ordered In0.6Al0.4As0.4Sb0.6 [Imm2, #44], biaxial ε∥ = -2.25%, (001) plane | MACE-MPA-0 (machine-learned potential) | volume: 30.1 Å³/atom
NaFeSn2O6 [C2/c], spins alternating (001) planes | LDA (remark: doubtful: it includes the strain energy of another functional's geometry) | energy relative to the ferromagnetic start: -89.95 meV per Fe atom
LiBSiO4 [I-4, #82], at the lattice parameters of LiBGeO4 | PBE | mean electron mass: 0.56 m_e
spinel Y2CdS4 [Fd-3m], -3% biaxial strain in the (001) plane | r2SCAN (remark: without LO-TO splitting) | top optical phonon: 345 cm-1
CsCl [Pm-3m, #221], at the lattice parameters of CsBr | HSE06@PBE | theoretical band gap: 5.94 eV; vs experiment: unstrained CsCl (CsCl type, Pm-3m): band gap 8.3 eV (mostly low-temperature values)
Er7DyFeTl3 [P63mc, #186] | PBE | lattice constant a: 10.24 Å | lattice constant c: 7.080 Å
Ge2Y2Te5 [P-3m1, #164], under biaxial strain of +1.5% in the (0001) plane, other dimensions fixed | HSE06@PBE | theoretical smallest direct gap: 1.341 eV
ordered In0.5Al0.5P0.5As0.5 [Pmm2, #25], biaxial ε∥ = -0.75%, (001) plane | HSE06@PBE | theoretical smallest direct gap: 1.839 eV
CsAlMnO4 [Imm2, #44] | PBE+U | energy of formation: -2.33 eV/atom
K2AuF5 [Cmcm, #63] | LDA | volume: 20.2 Å³/atom
B2 AuZn | PBE (remark: doubtful) | density: 13.44 g/cm³
TaAsBr [P-3m1, #164], at the lattice parameters of TaPBr | PBE+D3(BJ) | theoretical band gap: 0.00 eV
B4P2AsSb [Pmm2, #25], uniaxial strain ε = -1% along [001] | LDA | volume: 13.1 Å³/atom
CrNbS4, sheet | optB86b-vdW (remark: not the ground state) | net moment: 0.45 μB/atom
Hf2MoNbN4 [P-6m2, #187] | r2SCAN | volume: 10.9 Å³/atom
CuCo5O6 [P3m1], at 8 GPa | PBE | net moment: 1.17 μB/atom
R8 Si [R-3, #148] | SCC-DFTB (tight binding) | volume: 18.2 Å³/atom; vs experiment: Si (Fd-3m): volume 20.02 Å³/atom (298 K, diffraction)
inverse spinel Cd2SnO4 [Imma, #74] | LDA | volume: 13.7 Å³/atom; vs experiment: Cd2SnO4 (Pbam): volume 12.51 Å³/atom (diffraction)
SbVSe4, sheet, in-plane uniaxial ε = +1.6%, ⊥ shortest lattice translation, other dimensions kept constant | LDA | density of states within about 0.2 eV of the Fermi level: 0.481 states/eV per atom | largest spin moment on one atom: 0.000 μB | energy relative to the unstrained cell: 2.492 meV/atom | uniaxial stress, positive in tension: 1.125 N/m
In3Ga2AlP6 [Cm, #8] | GFN1-xTB (tight binding) | shear modulus (Hill average): 31.79 GPa | Young's modulus (Hill average): 82.86 GPa | Poisson's ratio (Hill average): 0.303 | Vickers hardness (empirical estimate): 4.800 GPa | longitudinal speed of sound in a polycrystal: 5.289 km/s | transverse speed of sound in a polycrystal: 2.810 km/s
InSbNi2O6 [R3, #146] | PW91+U | net moment: 0.00 μB/atom
HfTi2NiSi4 [Pm, #6] | PBEsol | energy of formation: -0.59 eV/atom
GaAlAs2 [R3m], on the lattice of GaAlP2 | PBE (remark: without LO-TO splitting) | top optical phonon: 403 cm-1
GeSi5 [Pmma, #51], 1.5 GPa | PBE | lattice constant a: 11.65 Å | lattice constant b: 3.882 Å | lattice constant c: 5.481 Å | density: 2.854 g/cm³ | mean distance to the nearest neighbour: 2.364 Å | shortest distance from Ge to its first shell of neighbours: 2.402 Å
SrCu2O3 [Cmmm, #65] | r2SCAN | density of states within about 0.2 eV of the Fermi level: 0.302 states/eV per atom
SrFe2P2 [I4/mmm, #139] | r2SCAN | density of states within about 0.2 eV of the Fermi level: 0.473 states/eV per atom
IrCoSi4 [R-3m, #166], 2 GPa | r²SCAN+rVV10 | density of states within about 0.2 eV of the Fermi level: 0.293 states/eV per atom
PbAl2SnO6 [P4/mmm, #123], at the lattice parameters of PbRu2SnO6 | r2SCAN | density of states within about 0.2 eV of the Fermi level: 0.294 states/eV per atom
ordered CdS0.5Te0.5 [P3m1, #156], biaxial ε∥ = +2%, (0001) plane | B3LYP | theoretical smallest direct gap: 1.167 eV
ScBi2FeO6 [R3, #146], uniaxial strain ε = +1.5% along [0001] | HSEsol (remark: not the ground state) | largest spin moment on one atom: 3.970 μB
ScGaAl2N4 [Pm], +4.5% biaxial strain in the (010) plane, other dimensions held | PBE | mean electron mass: 0.29 m_e
ordered ZnS0.5Se0.5 [P3m1, #156], biaxial ε∥ = +1%, (0001) plane | HSE06 | theoretical smallest direct gap: 2.421 eV